First-principles data

Within r2SCAN, NbZr2HfN4 [P4/mmm, tetragonal] is found to have an atomic volume of 11.6 Å³ per atom.
Ga3AlSe2S2Te2 [P1, triclinic] was studied in r2SCAN, where its atomic volume equals 27.4 Å³ per atom.
VTi3N4 [Pm-3m, cubic] was studied in r2SCAN, where its atomic volume equals 9.4 Å³ per atom.
In experiments on Sb2SeTe2 (R-3m), the volume is 30.32 Å³/atom (302 K, diffraction). Within rVV10, Sb2SeTe2 [P2/m] is found to have an atomic volume of 32.2 Å³ per atom.
Within PET-OMat-S (machine-learned potential), Al5Ni4Ti [P4/mmm, tetragonal] is found to have an atomic volume of 12.8 Å³ per atom.
Within r²SCAN+rVV10, PdCoTi2 [Cmmm, orthorhombic] is found to have an atomic volume of 13.9 Å³ per atom.
Al6Ga2Fe [P-62m, hexagonal] was studied in SevenNet-l3i5 (machine-learned potential), where its atomic volume equals 15.7 Å³ per atom.
Ga3SiCN3 [Pm] was studied in r2SCAN, where its atomic volume equals 11.1 Å³ per atom.
RuMnScSi2 [I-4m2, tetragonal] was studied in r2SCAN, where its atomic volume equals 15.3 Å³ per atom.
Hf3TiMo4N4 [I4mm] was studied in HSE06, where its atomic volume equals 12.7 Å³ per atom.
Within MACE-MPA-0 (machine-learned potential), Pt2V5Ti [P-4m2, tetragonal] is found to have an atomic volume of 14.3 Å³ per atom.
Within PBEsol, Ni3CuCs4As4 [P1, triclinic] is found to have an atomic volume of 29.2 Å³ per atom.
Al5Ni3PtIr [P4mm, tetragonal] was studied in PBEsol, where its atomic volume equals 12.6 Å³ per atom.
Within PBEsol, GaAgCs2Cl6 [Fm-3m, cubic] is found to have an atomic volume of 26.1 Å³ per atom.
KNa3O2 [Imma] was studied in HSE06, where its atomic volume equals 18.5 Å³ per atom.
Within PBEsol, Al5Pd4Co [P4/mmm, tetragonal] is found to have an atomic volume of 13.5 Å³ per atom.
Cs2As3 [Fmmm, orthorhombic] was studied in r2SCAN, where its atomic volume equals 40.6 Å³ per atom.
Measurements on Pt3Mg (P4/mmm) find a volume of 14.00 Å³/atom (diffraction). Within HSE06, L12 Pt3Mg is found to have an atomic volume of 15.0 Å³ per atom.
Within r2SCAN, Mg4Pt2PdAu [R-3m] is found to have an atomic volume of 16.0 Å³ per atom.
Sn3Cu7Pd2 [Imm2, orthorhombic] was studied in PBEsol, where its atomic volume equals 14.2 Å³ per atom.
Within PBEsol, Pt3NiTa8 [P422, tetragonal] is found to have an atomic volume of 16.8 Å³ per atom.
Zr4Fe2Pt2Sb3As [C2] was studied in r2SCAN, where its atomic volume equals 19.7 Å³ per atom.
PdHf6Sb [Pm-3, cubic] was studied in PET-OMat-S (machine-learned potential), where its atomic volume equals 20.8 Å³ per atom.
Al3Cu2Ru [P4/mmm, tetragonal] was studied in PBEsol, where its atomic volume equals 13.0 Å³ per atom.
alpha-IrLi2O3 was studied in r²SCAN+rVV10, where its atomic volume equals 8.8 Å³ per atom.
Within r2SCAN, PdCs2Se2 [Pbam, orthorhombic] is found to have an atomic volume of 32.8 Å³ per atom.
GaCd2NO2 [Cmc21, orthorhombic] was studied in r2SCAN, where its atomic volume equals 14.5 Å³ per atom.
Sn3Cd4GeAs8 [I-4m2, tetragonal] was studied in PBEsol, where its atomic volume equals 27.3 Å³ per atom.
Ag2KCsF6 [I422, tetragonal] was studied in LDA (remark: doubtful), where its atomic volume equals 15.7 Å³ per atom.
When CaO (Fm-3m) is measured, the volume is 13.94 Å³/atom (298 K, diffraction). CaO [P63/mmc, hexagonal] was studied in rigid-ion Morse (force field), where its atomic volume equals 16.8 Å³ per atom.
ZnNdAsO [P4/nmm, tetragonal] was studied in PBEsol, where its atomic volume equals 17.3 Å³ per atom.
Al8IrTiHf [I4/mmm, tetragonal] was studied in PET-OMat-S (machine-learned potential), where its atomic volume equals 16.7 Å³ per atom.